Simulation summary

Cu2B3N3I2 (space group P321) was studied in an optimally tuned hybrid with spin-orbit coupling, where its theoretical E$_{gap}$ equals 3.82 eV.
Within hybrid DFT (HSE06), Ba2Sb (space group P63/mmc) is found to have a theoretical E$_{gap}$ of 0.00 eV.
Within hybrid DFT (HSE06), Sb$_2$Se$_3$ (space group P2$_1$/c, No. 14) is found to have a theoretical E$_{gap}$ of 1.46 eV. Measurements on Sb2Se3 (orthorhombic, Pnma) find a band gap of 1.2 eV (0 K, approximate).
Within hybrid DFT (HSE06), BaCsAs (space group P4/nmm, No. 129) is found to have a theoretical E$_{gap}$ of 1.52 eV.
Within hybrid DFT (HSE06), 2H-InCuO$_2$ (space group P6$_3$/mmc, No. 194) is found to have a theoretical E$_{gap}$ of 1.72 eV.
La$_4$N$_2$S$_3$ (space group Pnnm, No. 58) was studied in hybrid DFT (HSE06), where its theoretical E$_{gap}$ equals 1.95 eV.
spinel Al$_2$HgS$_4$ was studied in hybrid DFT (HSE06), where its theoretical E$_{gap}$ equals 2.37 eV.
AuLaBa (space group P6$_3$/mmc, No. 194) was studied in r²SCAN+rVV10, where its theoretical E$_{gap}$ equals 0.00 eV.
Within hybrid DFT (HSE06), Zr$_4$RbN$_5$ (space group P6$_3$mc, No. 186) is found to have a theoretical E$_{gap}$ of 0.00 eV.
Within DFT (r2SCAN), TaLaBa$_2$O$_6$ (space group C2/m, No. 12) is found to have a theoretical E$_{gap}$ of 4.13 eV.
LiPO$_3$ (space group Ama2, No. 40) was studied in r²SCAN+rVV10, where its theoretical E$_{gap}$ equals 6.32 eV.
NbGaO$_4$ (space group C2/m, No. 12) was studied in hybrid DFT (HSE06), where its theoretical E$_{gap}$ equals 5.14 eV.
GaZnNb (space group I4$_1$/amd, No. 141) was studied in DFT (PBE), where its theoretical E$_{gap}$ equals 0.00 eV.
TlCaI3 (space group Cmcm) was studied in hybrid DFT (HSE06), where its theoretical E$_{gap}$ equals 4.09 eV.
YOBr (space group Pmmn, No. 59) was studied in DD-r²SCANH with spin-orbit coupling, where its theoretical E$_{gap}$ equals 7.13 eV.
MgBrCl (space group P$\bar{3}$m1, No. 164) was studied in DD-RSH-CAM with spin-orbit coupling, where its theoretical E$_{gap}$ equals 7.49 eV.
Within hybrid DFT (HSE06), LiKO$_2$ (space group P6$_3$/mmc, No. 194) is found to have a theoretical E$_{gap}$ of 3.47 eV.
Within DFT (r2SCAN), CdNi$_4$Ce (space group F$\bar{4}$3m, No. 216) is found to have a theoretical E$_{gap}$ of 0.00 eV.
AlCa$_2$AsO$_6$ (space group Fm$\bar{3}$m, No. 225) was studied in r²SCAN+rVV10, where its theoretical E$_{gap}$ equals 3.04 eV.
Within hybrid DFT (HSE06), PdNa$_2$F$_4$ (space group P2$_1$/c, No. 14) is found to have a theoretical E$_{gap}$ of 3.39 eV.
Hf$_2$FeTe$_2$ (space group R3m, No. 160) was studied in r²SCAN+rVV10, where its theoretical E$_{gap}$ equals 0.00 eV.
PbSnO3 (space group R-3) was studied in r²SCAN+rVV10, where its theoretical E$_{gap}$ equals 3.41 eV. When PbSnO3 (Fd-3m) is measured, the band gap is 2.8 eV (powder, UV-vis diffuse reflectance).
Within r²SCAN+rVV10, Ba8Ge8H3 (space group Cmm2) is found to have a theoretical E$_{gap}$ of 0.00 eV.
Hf$_2$N$_2$Po (space group P6$_3$/mmc, No. 194) was studied in hybrid DFT (HSE06), where its theoretical E$_{gap}$ equals 0.00 eV.
Within r²SCAN+rVV10, Hg$_2$GeO$_4$ (space group Ccce, No. 68) is found to have a theoretical E$_{gap}$ of 0.75 eV.
Within optB86b-vdW, PtPbF$_6$ (space group R$\bar{3}$, No. 148) is found to have a theoretical E$_{gap}$ of 2.09 eV.
Pb$_3$Br$_2$F$_4$ (space group I4/mmm, No. 139) was studied in hybrid DFT (HSE06), where its theoretical E$_{gap}$ equals 3.97 eV.
SrBa$_2$TeO$_6$ (space group C2/m, No. 12) was studied in DFT (r2SCAN), where its theoretical E$_{gap}$ equals 4.25 eV.
Within r²SCAN+rVV10, VTaPdS$_6$ (space group Cm, No. 8) is found to have a theoretical E$_{gap}$ of 0.00 eV.
trirutile ZnSb$_2$O$_6$ (start: r²SCAN) was studied in GW (G₀W₀@r²SCAN), where its theoretical E$_{gap}$ equals 3.31 eV. In experiments on it, the optical gap is 3.38 eV (the weak onset of a forbidden direct transition, at an unstated temperature, from a Tauc plot, on a single crystal).
Y$_5$Si$_3$ (space group P6$_3$/mcm, No. 193) was studied in DFT (PBE), where its theoretical E$_{gap}$ equals 0.00 eV. Measurements on it find a band gap of 0 eV (a metal, no gap).
PdRaP (space group P$\bar{6}$m2, No. 187) was studied in DFT (r2SCAN), where its theoretical E$_{gap}$ equals 0.00 eV.